CdCN2 (P63/mmc) by PET-OMat-S (machine-learned potential) => bulk modulus 87 GPa
TaV2C2 (R-3m) by PBEsol => calculated band gap 0.00 eV
Cd₂SnS₃ (Immm) by PBEsol => density of states within about 0.2 eV of the Fermi level 0.139 states/eV per atom, shear modulus (Hill average) 31.74 GPa, Young's modulus (Hill average) 83.14 GPa, Poisson's ratio (Hill average) 0.310, longitudinal speed of sound in a polycrystal 4.455 km/s, transverse speed of sound in a polycrystal 2.338 km/s
Mn₄Co₂SiGe (P-4m2) by HLE17 => net moment 1.99 μB/atom
indium monosulfide (Pnnm) by r2SCANh => calculated smallest direct gap 2.670 eV, median energy of the optical transitions 5.301 eV; vs experiment: smallest direct gap = 2.58 eV (orthorhombic, single crystal, 10 K, optical absorption)
Au2CuSnTe4 (I-42m) by PBEsol => density of states within about 0.2 eV of the Fermi level 0.417 states/eV per atom, shear modulus (Hill average) 14.55 GPa, Young's modulus (Hill average) 40.28 GPa, elastic constant C11 68.12 GPa, elastic constant C12 51.50 GPa, elastic constant C13 52.96 GPa
CoCu₆ (C2/m) by PBEsol => lattice constant a 8.336 Å, lattice constant b 2.483 Å, lattice constant c 7.600 Å, density 9.349 g/cm³, mean distance to the nearest neighbour 2.483 Å, β of the conventional cell 96.25 °
carbon oxysulfide (R3m), at 3 GPa by HISS => calculated smallest direct gap 6.402 eV
Ir₃Pb₇ (Im-3m) by r2SCAN => volume 24.0 Å³/atom
ordered Fe₃Si₀.₅Ge₀.₅ (P4/mmm), AFM, alternating (100) planes by PBEsol => volume 10.8 Å³/atom
MgAgInTe₃ (Cm) by GW (G0W0 from r2SCAN) => calculated smallest direct gap 1.374 eV
MgSc₂Se₂S₂ (C2) by r2SCAN => transverse speed of sound in a polycrystal 1.869 km/s, elastic Debye temperature 206.2 K